First-principles data

| Formula | Symmetry | Case | expt. | Functional | Remark | Result |
|---|---|---|---|---|---|---|
| L10 CoPt | - | magnetic moments reversed on every other (001) plane | CoPt (P4/mmm): ordered moment = 1.7 μB (for Co, on a powder) | GGA-PBEsol | - | density of states within about 0.4 eV of the Fermi level 1.311 states/eV per atom; largest spin moment on one atom 1.813 μB; energy relative to the ferromagnetic start 31.56 meV per Co atom |
| Cd3BiNAs2 | P-6m2, No. 187 | under 4.5 GPa pressure | - | LDA | - | density of states within about 0.2 eV of the Fermi level 0.237 states/eV per atom |
| ZrSi5C3Ge3 | Pm | - | - | PET-OMat-S (machine-learned potential) | - | lowest optical phonon at the zone centre (negative if imaginary) -47.20 cm⁻¹ |
| Cs2Sn2Cl3Br3 | P4mm, No. 99 | +0.8% (110) biaxial strain | - | LDA | - | electron effective mass 0.39 m_e |
| YGa4N5 | R-3m, No. 166 | - | - | PET-MAD-S 1.6 (machine-learned potential) | - | shear modulus (Hill average) 109.8 GPa; Young's modulus (Hill average) 283.5 GPa; elastic constant C11 414.0 GPa; elastic constant C12 163.9 GPa; elastic constant C13 100.8 GPa; elastic constant C33 475.2 GPa |
| Al2InGaO6 | P-3m1, No. 164 | - | - | WC | - | theoretical band gap 2.4 eV |
| PdGa2 | I4/mcm, No. 140 | - | - | GGA-PBE | doubtful | lattice constant c 5.522 Å |
| W3MoS8 | P-6m2, No. 187 | under 1.5 GPa pressure | Mo0.25W0.75S2 (alloy, P63/mmc): band gap = 2.27 eV (1 layer, 300 K, scanning tunnelling spectroscopy) | PBE+D3(BJ) | - | theoretical band gap 0.7 eV |
| Cd2SeTe | R3m, No. 160 | -3% (0001) biaxial strain | - | GGA-PBEsol | - | lowest optical phonon at the zone centre (negative if imaginary) 27.29 cm⁻¹ |
| CaPd2P2 | I4/mmm, No. 139 | +1% (001) biaxial strain | - | PET-OMat-S (machine-learned potential) | without LO-TO splitting | highest zone-center phonon 419 cm-1 |
| paraelectric LiTaO3 | - | under 16 GPa pressure | - | GGA-PBE | - | electron effective mass 0.68 m_e |
| Zr2TiPtSi4 | Pm, No. 6 | +2% (001) biaxial strain | - | SCAN | - | density of states within about 0.2 eV of the Fermi level 0.458 states/eV per atom |
| HgZn2PSb | P4mm | on the lattice of HgZn2PAs | - | r²SCAN+rVV10 | - | theoretical band gap 0.0 eV |
| TiTaN2 | P4/mmm, No. 123 | +3% (001) biaxial strain, out-of-plane dimension fixed | - | PET-OMat-S (machine-learned potential) | - | energy relative to the unstrained cell 39.60 meV/atom; mean in-plane stress, positive in tension 18.55 GPa |
| TiCl4 | P2/c, No. 13 | fixed ZrCl4 cell | - | PBE+D3(BJ) | - | lowest optical phonon at the zone centre (negative if imaginary) 32.37 cm⁻¹; mean electronic relative permittivity 3.555; long-wavelength refractive index (mean over directions) 1.885 |
| YLi3 | Fm-3m, No. 225 | - | - | SevenNet-0 (machine-learned potential) | - | shear modulus (Hill average) 8.95 GPa; Young's modulus (Hill average) 23.77 GPa; elastic constant C11 31.38 GPa; elastic constant C12 18.75 GPa; elastic constant C44 11.31 GPa; Poisson's ratio (Hill average) 0.327 |
| Sc2In3AlN6 | Amm2, No. 38 | - | - | r²SCAN | - | lattice constant a 4.546 Å; lattice constant b 4.566 Å; lattice constant c 13.49 Å; density 6.469 g/cm³; mean distance to the nearest neighbour 2.174 Å |
| InGaNAs | P3m1, No. 156 | - | - | PET-OMat-S (machine-learned potential) | - | shear modulus (Hill average) 36.00 GPa; Young's modulus (Hill average) 93.78 GPa; elastic constant C11 142.9 GPa; elastic constant C12 52.61 GPa; elastic constant C13 38.60 GPa; elastic constant C33 166.5 GPa |
| LaNbO4 | I41/a, No. 88 | - | - | GGA-PBE | - | lowest optical phonon at the zone centre (negative if imaginary) 90.08 cm⁻¹ |
| BaSrHf2O6 | Fm-3m, No. 225 | - | - | MS2 | doubtful: it includes the strain energy of another functional's geometry | formation energy -3.6 eV/atom |
| Ga3AlN4 | P3m1 | - | - | PET-OMAD-S+D3(BJ) (machine-learned potential) | - | elastic constant C44 88.37 GPa; Poisson's ratio (Hill average) 0.272; Vickers hardness (empirical estimate) 15.64 GPa; longitudinal speed of sound in a polycrystal 7.734 km/s; transverse speed of sound in a polycrystal 4.327 km/s; elastic Debye temperature 645.5 K |
| vacancy-ordered double perovskite K2TiCl6 | - | +1.6% strain applied along the [110] axis | - | GGA-PBEsol | doubtful | electron effective mass 2.19 m_e |
| FeCoPtNi | Pmmm, No. 47 | -0.8% (010) biaxial strain | - | GGA-PBEsol | - | density of states within about 0.2 eV of the Fermi level 0.724 states/eV per atom; mean Fermi velocity 3.724 10⁵ m/s; spin polarisation near the Fermi level -38.58 %; largest spin moment on one atom 2.841 μB; energy relative to the unstrained cell 1.469 meV/atom; mean in-plane stress, positive in tension -2.372 GPa |
| HfZrTi4N6 | C2, No. 5 | shear strain of +3.38% between the [001] and [010] directions | - | rev-vdW-DF2 | - | density of states within about 0.4 eV of the Fermi level 0.409 states/eV per atom |
| tetragonal SrTiO3 | I4/mcm, No. 140 | -1.5% strain applied along the [001] axis | - | PET-OMat-S (machine-learned potential) | - | energy relative to the unstrained cell 2.171 meV/atom; uniaxial stress, positive in tension -3.738 GPa |
| Au | Fm-3m, No. 225 | - | volume = 16.88 Å³/atom (293 K, diffraction) | GGA-PBE | - | volume 18 Å³/atom |
| Zn2SSe | P4/mmm, No. 123 | - | - | GGA-PBEsol | doubtful | mean Fermi velocity 3.831 10⁵ m/s |
| YInO3 | R32, No. 155 | - | - | r²SCAN | doubtful | hole mass (harmonic mean over directions) 1.732 m_e |
| Fe2Pt3Ni3 | Pmm2, No. 25 | +2.4% (001) biaxial strain | - | EAM (force field) | - | volume 12 Å³/atom |
| Si3As4 | P-43m, No. 215 | - | - | PET-OMat-S (machine-learned potential) | - | volume 22 Å³/atom |
| Co3Al2GeO8 | Imm2, No. 44 | -2.25% strain applied along the [100] axis | - | GGA-PBE | - | largest spin moment on one atom 2.422 μB |
| Co2SnSi | Imm2 | -3% biaxial strain in the (100) plane | - | MACE-MPA-0 (machine-learned potential) | - | energy relative to the unstrained cell 24.20 meV/atom; mean in-plane stress, positive in tension -8.806 GPa |